DFT results

InSc2AlO6 (R3) by PBEsol -> mean electron mass 0.45 electron masses
Au6BSi2 (P-62m) by PBE -> density of states within about 0.2 eV of the Fermi level 0.281 states/eV per atom
ZrVSi2 (Pmmm) by LDA -> density 5.610 g/cm³, mean distance to the nearest neighbour 2.624 Å, lattice constant a 3.551 Å, lattice constant b 3.864 Å, lattice constant c 4.278 Å, mean distance from the V site to its 12 nearest neighbours 2.762 Å
monoclinic In5GaNAs5 (Cm), +0.75% axial strain in the [001] direction by LDA -> energy relative to the unstrained cell 0.271 meV/atom, uniaxial stress, positive in tension 0.468 GPa
willemite-II Si3N4 (I-43d), biaxially strained by -1.5% in the (110) plane by HSE06@PBE -> calculated smallest direct gap 5.628 eV [expt.: unstrained Si3N4 (γ, spinel, Fd-3m): band gap = 5.05 eV]
rhombohedral Hf2Zr3O10 (hafnium zirconium oxide) (R-3m), biaxially strained by -1.5% in the (11-20) plane by SevenNet-l3i5+D3(BJ) (machine-learned potential) -> volume 10.8 Å³ per atom
HfTiS4 (P-4m2) by GW (G0W0 from PBE) -> calculated smallest direct gap 1.058 eV
rhombohedral Ti3VO6 (titanium vanadium oxide) (R3), +0.75% axial strain in the [11-20] direction by PBEsol -> largest spin moment on one atom 1.584 μB, energy relative to the unstrained cell 0.313 meV/atom, uniaxial stress, positive in tension 1.598 GPa
monoclinic SiGe (Cm), ε = +3% along [100], all other strain components zero by Tersoff (force field) -> energy relative to the unstrained cell 9.516 meV/atom, uniaxial stress, positive in tension 4.693 GPa
MgZnGe2O6 (R3) by rigid-ion Morse (force field) (remark: without LO-TO splitting) -> top optical phonon 865 cm⁻¹
vacancy-ordered double perovskite Rb2SnCl6, +1.5% axial strain in the [110] direction by r2SCAN -> volume 29.5 Å³ per atom [expt.: unstrained Rb2SnCl6 (Fm-3m): volume = 28.94 Å³/atom (diffraction)]
rhombohedral WTiCAl (R3m) by PET-MAD-S 1.6 (machine-learned potential) -> shear modulus (Hill average) 92.97 GPa, Young's modulus (Hill average) 231.6 GPa, elastic constant C11 273.4 GPa, elastic constant C12 48.35 GPa, elastic constant C13 110.7 GPa, elastic constant C33 293.1 GPa
L12 Pd3Fe by PBE -> density of states within about 0.2 eV of the Fermi level 0.867 states/eV per atom, mean Fermi velocity 3.070 10⁵ m/s, spin polarisation near the Fermi level -47.58 %, largest spin moment on one atom 3.276 μB [expt.: ordered moment = 2.73 μB (AuCu3 type, for Fe, literature value, atomic order possibly incomplete)]
In2MnSnTe4 (I-42m), -1.6% biaxial strain in the (001) plane by PBEsol -> lattice constant a 8.142 Å, lattice constant c 6.894 Å, density 6.640 g/cm³, mean distance to the nearest neighbour 2.894 Å, shortest distance from Mn to its first shell of neighbours 2.711 Å, longest distance from Mn to its first shell of neighbours 2.711 Å
SrTiNi2Zn (Amm2), +1% biaxial strain in the (001) plane by PBEsol -> volume 17.9 Å³ per atom
monoclinic InGa3N4 (indium gallium nitride) (Cm) by GFN1-xTB (tight binding) -> bulk modulus 92 GPa
hexagonal NbWV2S8 (niobium tungsten vanadium sulfide) (P-6m2), spin-unpolarized by LDA -> calculated band gap 0.00 eV
PbFCl-type LaOCl, biaxially strained by +1.5% in the (100) plane by PBEsol+D3(BJ) (remark: doubtful) -> hole mass (harmonic mean over directions) 1.008 m_e
orthorhombic Si2CGe (Pmm2) by PBE -> volume 15.8 Å³ per atom
rhombohedral Cr3MnSi4 (chromium manganese silicide) (R3), (0001)-plane biaxial strain: +1.6%, cell clamped out of plane by LDA -> density of states within about 0.2 eV of the Fermi level 1.105 states/eV per atom, spin polarisation near the Fermi level 6.27 %, energy relative to the unstrained cell 8.944 meV/atom, mean in-plane stress, positive in tension 8.095 GPa
rhombohedral Ni-Pt compound NiPt (R-3m) by PBEsol -> Drude plasma energy (along c) 6.061 eV, resistivity times mean free path, ρλ (mean over directions) 4.944 10⁻¹⁶ Ω m², resistivity times mean free path, ρλ (in the basal plane) 4.604 10⁻¹⁶ Ω m², resistivity times mean free path, ρλ (along c) 5.801 10⁻¹⁶ Ω m²
rhombohedral Si4C3 (R-3m) by AM05 -> energy of formation 0.44 eV per atom
monoclinic Ta2W2MoN5 (tantalum tungsten molybdenum nitride) (C2), at p = 8 GPa by PBEsol -> volume 10.1 Å³ per atom
tetragonal TiTaNbC3 (titanium tantalum niobium carbide) (I4mm) by PW91 -> density of states within about 0.2 eV of the Fermi level 0.327 states/eV per atom
B2 NiAl (Pm-3m), at p = 1.5 GPa by MACE-MPA-0 (machine-learned potential) -> volume 11.9 Å³ per atom [expt.: NiAl (Pm-3m) at ambient pressure: volume = 11.96 Å³/atom (diffraction)]
orthorhombic MgZnO2 (magnesium zinc oxide) (Pmn21), -2% axial strain in the [010] direction by PBE -> lowest optical phonon at the zone centre (negative if imaginary) 110.0 cm⁻¹
tetragonal Ti-Ag-Au compound Ti6AgAu (P4/mmm), ordered, space group P4/mmm, 33% unlike pairs by optB86b-vdW (remark: doubtful: it includes the strain energy of another functional's geometry) -> energy relative to the Fm-3m order 1.486 meV/atom
tetragonal RbFeF4 (rubidium iron fluoride) (P4/mmm) by PBEsol+U -> largest spin moment on one atom 4.387 μB
trigonal PtS2 (platinum sulfide) (P-3m1), -1% axial strain in the [11-20] direction by PBE+D3(BJ) -> lattice constant a 3.578 Å, lattice constant c 4.699 Å, density 8.316 g/cm³, mean distance to the nearest neighbour 2.387 Å, shortest distance from S to its first shell of neighbours 2.387 Å, longest distance from S to its first shell of neighbours 2.394 Å [expt.: unstrained PtS2 (Cd(OH)2 type, P-3m1): a = 3.543, c = 5.039 Å (293 K, X-ray powder diffraction); unstrained PtS2 (P-3m1): density = 7.66 g/cm³ (298 K)]
monoclinic AlSbP2Br2 (P2/m), at p = 4 GPa by LAK -> density of states within about 0.2 eV of the Fermi level 0.192 states/eV per atom
orthorhombic HfTiSi2O8 (Pmmm) by r2SCAN -> lattice constant a 2.887 Å, lattice constant b 6.313 Å, lattice constant c 6.403 Å, density 5.841 g/cm³, mean distance to the nearest neighbour 1.850 Å, shortest distance from Ti to its first shell of neighbours 1.883 Å
tetragonal Al2PAs (P-4m2) by PBE -> volume 22.2 Å³ per atom